Computed values

* AuCuRh₈ in P4/m: r2SCAN density 12.95 g/cm³, nearest-neighbor distance averaged over all atoms 2.640 angstrom, unit cell dimension a 6.037 angstrom, lattice parameter c 3.814 angstrom, mean interatomic distance between copper and its 12 nearest neighbouring atoms 2.668 angstrom, mean interatomic distance between gold and its 12 nearest neighbouring atoms 2.741 angstrom
* HfTiCN in P4mm: r2SCAN density 9.477 g/cm³, nearest-neighbor distance averaged over all atoms 2.187 angstrom, unit cell dimension a 3.147 angstrom, lattice parameter c 8.928 angstrom, mean Hf-site bond distance (CN = 6) 2.228 angstrom
* Zn₆CuPd₂ in P-62m: r2SCAN density 8.916 g/cm³, nearest-neighbor distance averaged over all atoms 2.584 angstrom, unit cell dimension a 7.284 angstrom, lattice parameter c 2.710 angstrom, mean Cu-site bond distance (CN = 11) 2.599 angstrom
* CaWO4 in P2/c: r2SCAN density 6.266 g/cm³, nearest-neighbor distance averaged over all atoms 1.907 angstrom, unit cell dimension a 5.161 angstrom, b-axis lattice constant 5.715 angstrom, lattice parameter c 5.189 angstrom, conventional-cell β 94.26 deg; vs experiment: CaWO4 (tetragonal, I41/a): density = 6.12 g/cm³ (293 K, X-ray density)
* Al₃InSc₂Sb₆ in Pm: r2SCAN density 5.430 g/cm³, nearest-neighbor distance averaged over all atoms 2.777 angstrom, unit cell dimension a 7.556 angstrom, b-axis lattice constant 4.005 angstrom, lattice parameter c 10.33 angstrom, conventional-cell β 96.41 deg
* CaPdO3 in Cmcm: r2SCAN density 5.729 g/cm³, nearest-neighbor distance averaged over all atoms 2.072 angstrom, unit cell dimension a 3.102 angstrom, b-axis lattice constant 9.845 angstrom, lattice parameter c 7.383 angstrom, mean Pd-site bond distance (CN = 6) 2.025 angstrom
* HfInPd₂ in P4/mmm: r2SCAN density 11.61 g/cm³, nearest-neighbor distance averaged over all atoms 2.831 angstrom, unit cell dimension a 3.369 angstrom, lattice parameter c 6.379 angstrom, mean Hf-site bond distance (CN = 8) 2.793 angstrom
* Ta2CrCo3 in R-3m: PBEsol density 13.09 g/cm³, nearest-neighbor distance averaged over all atoms 2.473 angstrom, unit cell dimension a 4.777 angstrom, lattice parameter c 11.37 angstrom, mean interatomic distance between cobalt and its 6 nearest neighbouring atoms 2.374 angstrom
* PtIrW₂ in P4/mmm: r2SCAN density 20.78 g/cm³, nearest-neighbor distance averaged over all atoms 2.737 angstrom, unit cell dimension a 2.737 angstrom, lattice parameter c 8.056 angstrom, minimum distance from W to any other atom 2.737 angstrom
* HgSb₂ in I4₁22: r2SCAN density 7.548 g/cm³, nearest-neighbor distance averaged over all atoms 2.868 angstrom, unit cell dimension a 8.703 angstrom, lattice parameter c 5.160 angstrom, mean Hg-site bond distance (CN = 4) 2.938 angstrom
* SnHg₂SiSb₄ in I-4: r2SCAN density 6.592 g/cm³, nearest-neighbor distance averaged over all atoms 2.689 angstrom, unit cell dimension a 6.439 angstrom, lattice parameter c 12.58 angstrom, mean Sb-site bond distance (CN = 4) 2.770 angstrom
* HgLiAgSiS₄ in I-4: HSE06 density 4.541 g/cm³, nearest-neighbor distance averaged over all atoms 2.279 angstrom, unit cell dimension a 5.516 angstrom, lattice parameter c 11.34 angstrom, mean S-site bond distance (CN = 4) 2.423 angstrom
* RhRuP in F-43m: r2SCAN density 9.331 g/cm³, nearest-neighbor distance averaged over all atoms 2.386 angstrom, unit cell dimension a 5.510 angstrom, mean Rh-site bond distance (CN = 4) 2.386 angstrom
* ZnCdHg2S4 in I-4: HSE06 density 6.072 g/cm³, nearest-neighbor distance averaged over all atoms 2.434 angstrom, unit cell dimension a 5.785 angstrom, lattice parameter c 11.56 angstrom, mean interatomic distance between cadmium and its 4 nearest neighbouring atoms 2.541 angstrom, mean interatomic distance between zinc and its 4 nearest neighbouring atoms 2.361 angstrom
* Zn₆S₅Se in C2/m: r2SCAN density 5.249 g/cm³, nearest-neighbor distance averaged over all atoms 2.500 angstrom, unit cell dimension a 6.254 angstrom, b-axis lattice constant 10.84 angstrom, lattice parameter c 6.249 angstrom, conventional-cell β 109.4 deg
* MgP₃ in R-3m: r2SCAN density 2.468 g/cm³, nearest-neighbor distance averaged over all atoms 2.294 angstrom, unit cell dimension a 7.604 angstrom, lattice parameter c 9.453 angstrom, mean Mg-site bond distance (CN = 6) 2.726 angstrom
* Al₂PtCo in Pmc2₁: r2SCAN density 9.457 g/cm³, nearest-neighbor distance averaged over all atoms 2.433 angstrom, unit cell dimension a 4.032 angstrom, b-axis lattice constant 5.168 angstrom, lattice parameter c 5.191 angstrom, mean Pt-site bond distance (CN = 11) 2.645 angstrom
* SiGe₃Te₄I₄ in P1: r2SCAN+D3(BJ) density 4.793 g/cm³, nearest-neighbor distance averaged over all atoms 2.496 angstrom, unit cell dimension a 7.800 angstrom, b-axis lattice constant 7.978 angstrom, lattice parameter c 8.099 angstrom, mean interatomic distance between silicon and its 4 nearest neighbouring atoms 2.472 angstrom
* Ba₄AsSe₂I in P2/m: HSE06 density 4.857 g/cm³, nearest-neighbor distance averaged over all atoms 3.309 angstrom, unit cell dimension a 8.239 angstrom, b-axis lattice constant 4.785 angstrom, lattice parameter c 8.324 angstrom, conventional-cell β 108.7 deg
* CuAgSn in P4/nmm: r2SCAN density 8.190 g/cm³, nearest-neighbor distance averaged over all atoms 2.677 angstrom, unit cell dimension a 4.505 angstrom, lattice parameter c 5.797 angstrom, mean Ag-site bond distance (CN = 4) 2.682 angstrom
* Ni₂NbSi₃ in P-4m2: r2SCAN density 5.754 g/cm³, nearest-neighbor distance averaged over all atoms 2.382 angstrom, unit cell dimension a 3.868 angstrom, lattice parameter c 5.683 angstrom, mean Nb-site bond distance (CN = 4) 2.455 angstrom
* LuYKF₇ in Amm2: r2SCAN density 4.391 g/cm³, nearest-neighbor distance averaged over all atoms 2.257 angstrom, unit cell dimension a 4.287 angstrom, b-axis lattice constant 6.936 angstrom, lattice parameter c 11.09 angstrom, mean K-site bond distance (CN = 10) 3.013 angstrom
* Pd2In3 in P-3m1, -0.8% biaxial strain in the (0001) plane: r2SCAN density 9.355 g/cm³, nearest-neighbor distance averaged over all atoms 2.750 angstrom, maximum first-shell In–neighbour separation r_max 3.282 angstrom
* TiPbF₆ in Fm-3m, +1.5% [001] uniaxial strain: r2SCAN density 3.745 g/cm³, nearest-neighbor distance averaged over all atoms 1.946 angstrom, minimum first-shell coordination distance d_min of F 1.873 angstrom, maximum first-shell F–neighbour separation r_max 1.879 angstrom, average transverse strain -0.142 %
* HfZr4TiSn2 in C2/m: r2SCAN density 8.006 g/cm³, nearest-neighbor distance averaged over all atoms 3.113 angstrom, unit cell dimension a 8.832 angstrom, b-axis lattice constant 8.780 angstrom, lattice parameter c 6.255 angstrom, conventional-cell β 134.9 deg
* In₃BAsSb₃ in R3m: r2SCAN density 5.646 g/cm³, nearest-neighbor distance averaged over all atoms 2.568 angstrom, unit cell dimension a 4.333 angstrom, lattice parameter c 43.17 angstrom, mean B-site bond distance (CN = 4) 2.511 angstrom
* Rb2Li2PtO4 in C2/m: r2SCAN density 6.304 g/cm³, nearest-neighbor distance averaged over all atoms 2.108 angstrom, unit cell dimension a 12.06 angstrom, b-axis lattice constant 3.300 angstrom, lattice parameter c 6.169 angstrom, conventional-cell β 107.8 deg
* NaPN2 in Fd-3m: HSE06 density 2.759 g/cm³, nearest-neighbor distance averaged over all atoms 1.951 angstrom, unit cell dimension a 7.335 angstrom, mean Na-site bond distance (CN = 20) 3.095 angstrom
* B₂Al₄N₅P in P3m1: r2SCAN density 3.052 g/cm³, nearest-neighbor distance averaged over all atoms 1.769 angstrom, unit cell dimension a 2.879 angstrom, lattice parameter c 17.47 angstrom, d_avg (B site to first-shell neighbours) 1.709 angstrom
* GaNiRuSc in F-43m: r2SCAN density 8.083 g/cm³, nearest-neighbor distance averaged over all atoms 2.636 angstrom, unit cell dimension a 6.087 angstrom, mean Ga-site bond distance (CN = 8) 2.636 angstrom
* Li2SiS3 in Cmc21: r2SCAN density 1.954 g/cm³, nearest-neighbor distance averaged over all atoms 2.207 angstrom, unit cell dimension a 11.62 angstrom, b-axis lattice constant 6.760 angstrom, lattice parameter c 5.976 angstrom, mean Li-site bond distance (CN = 4) 2.450 angstrom; vs experiment: density = 1.97 g/cm³ (equilibrium orthorhombic, calculated from lattice parameters), a = 11.664, b = 6.735, c = 5.926 Å (300 K, powder X-ray diffraction, on the paper's own axes)
* In₂RhAu in P4/mmm: r2SCAN density 12.23 g/cm³, nearest-neighbor distance averaged over all atoms 2.859 angstrom, unit cell dimension a 4.649 angstrom, lattice parameter c 3.328 angstrom, mean Au-site bond distance (CN = 8) 2.859 angstrom